- orthorhombic Al2GaB2P4N (space group Imm2): GGA-PBEsol theoretical smallest direct gap 0.466 eV
- 2H-tin disulfide (space group P-3m1): GW (G0W0@PBE) theoretical smallest direct gap 2.785 eV [experimental value: smallest direct gap 2.88 eV (optical measurement)]
- Y2Bi4O9 (space group C2/m): HSE12s theoretical smallest direct gap 2.005 eV
- monoclinic Sn2CdZnCu4S8 (space group C2), biaxially strained by +2% in the (001) plane, cell otherwise fixed: HSEsol theoretical smallest direct gap 1.187 eV
- rhombohedral selenium disulfide (space group R-3m): r²SCANh theoretical smallest direct gap 1.525 eV
- SnGe2Br6 (space group C2/m): HSE theoretical smallest direct gap 2.670 eV, median energy of the optical transitions 5.802 eV
- cubic BaKP (space group F-43m): DD-r²SCANH theoretical smallest direct gap 2.349 eV
- monoclinic HfAg2S2Se (space group C2/m): HSE theoretical smallest direct gap 2.038 eV
- tetragonal AlCd2AuTe4 (space group I-42m), using the AgCd2AlTe4 cell parameters: r²SCAN theoretical smallest direct gap 0.836 eV
- monoclinic C8H2Cl4O4 (space group C2/m), under 4.5 GPa pressure: r²SCAN+D3(BJ) theoretical smallest direct gap 3.469 eV
- SrTaNO2 (space group P4mm): HSE theoretical smallest direct gap 2.764 eV, hole mass (harmonic mean over directions) 0.508 m_e [experimental value: SrTaNO2 (perovskite, I4/mcm): optical gap 2.2 eV (diffuse reflectance)]
- PbZrN2 (space group R-3m): HISS theoretical smallest direct gap 1.962 eV, hole mass (harmonic mean over directions) 0.310 m_e
- monoclinic Ta2Sc3Y3O14 (space group C2), using the Y3Lu3Ta2O14 cell parameters: r²SCAN theoretical smallest direct gap 4.121 eV
- triclinic C10H10O4S2 (space group P-1), under 8 GPa pressure: DD-r²SCANH theoretical smallest direct gap 4.759 eV
- orthorhombic copper aluminum disulfide (space group Pmn21): r²SCAN theoretical smallest direct gap 0.678 eV [experimental value: CuAlS2 (I-42d): band gap 3.46 eV]
- PbMg2Zn2SeTe4 (space group Cm): PBE0-1/3 theoretical smallest direct gap 3.112 eV
- trigonal Pb2BaTe3 (space group P-3m1): SCAN+rVV10 theoretical smallest direct gap 1.420 eV
- chalcopyrite cadmium tin phosphide, [110], [001] shear strain component = +3.6%: B3LYP theoretical smallest direct gap 1.320 eV [experimental value: unstrained CdSnP2 (chalcopyrite, I-42d): band gap 1.17 eV (298 K, direct)]
- orthorhombic Al2PAs (space group Pmn21), +1.2% strain applied along the [010] axis: GW (G0W0@HSE06) theoretical smallest direct gap 2.522 eV
- triclinic CuY3O6 (space group P-1): GGA-PBEsol theoretical smallest direct gap 1.018 eV
- tetragonal Al2HgPo4 (space group I-4), biaxially strained by +3% in the (001) plane: HSE theoretical smallest direct gap 0.802 eV, energy relative to the unstrained cell 5.975 meV/atom, mean in-plane stress, positive in tension 0.892 GPa
- rhombohedral TlLiKP (space group R3m): HSE theoretical smallest direct gap 1.468 eV, hole mass (harmonic mean over directions) 0.590 m_e
- triclinic Sc2Si4O11 (space group P-1), +1.6% strain applied along the [100] axis: GW (G0W0@HSE06) theoretical smallest direct gap 7.724 eV
- Li2PbNb2O7 (space group I4/mmm): GW (G0W0@r²SCAN) theoretical smallest direct gap 3.514 eV
- rhombohedral In2ZnGeO6 (space group R3), -2.4% strain applied along the [0001] axis: MVS theoretical smallest direct gap 2.821 eV
- pyrochlore scandium disilicate, [001], [110] shear strain component = +2.25%: HSE03 theoretical smallest direct gap 5.419 eV
- triclinic C24H15F6O8AsS8 (space group P-1): revM06 (remark: doubtful) theoretical smallest direct gap 1.233 eV
- triclinic C52H46S4 (space group P-1): r²SCAN+rVV10 theoretical smallest direct gap 2.028 eV
- rhombohedral Zn3HgPb3S7 (space group R3m), using the Cd3HgZn3S7 cell parameters: HSE theoretical smallest direct gap 1.429 eV
- wadsleyite (magnesium orthosilicate): HSE theoretical smallest direct gap 6.655 eV [experimental value: Mg2SiO4 (Pnma): optical gap 8.4 eV (optical absorption and reflectivity)]
- tetragonal Nb9AsO25 (space group P4/n), -3% strain applied along the [110] axis: HSE theoretical smallest direct gap 3.892 eV, hole mass (harmonic mean over directions) 3.770 m_e, energy relative to the unstrained cell 8.787 meV/atom, uniaxial stress, positive in tension -6.941 GPa
- trigonal CoLiCs2I6 (space group P-3m1): HSEsol theoretical smallest direct gap 1.984 eV